First-principles data

Compound  Space group  Functional  Atomic volume [Å3/atom]  expt.
ordered Cs0.6Rb0.4I  C2/m, monoclinic  r2SCAN+rVV10  53  -
Y5Al  Cmmm  r²SCAN  30  -
CsRb3Cu2As2  Pm  r2SCAN+rVV10  31  -
YNaCs2Br6  P21/c, monoclinic  r2SCAN+rVV10  35  YNaCs2Br6 (Fm-3m): volume = 36.12 Å³/atom (diffraction)
In3AsS2  Immm  r²SCAN  22  -
MgSr5Ba2  Pbam, orthorhombic  r²SCAN  54  -
Sn2Rh5La  Immm, orthorhombic  r²SCAN  19  -
MnZnBr4  R-3m, rhombohedral  r2SCAN+U+rVV10  26  -
Ni3CrCa2P4  P-4m2, tetragonal  r²SCAN  15  -
CrYbSb3  Pbcm, orthorhombic  r²SCAN  24  volume = 23.88 Å³/atom (295 K, diffraction)
AlMgLa  P63mc, hexagonal  r²SCAN  27  -
Cu2O5As  Pnnm, orthorhombic  r²SCAN  13  volume = 13.06 Å³/atom (diffraction)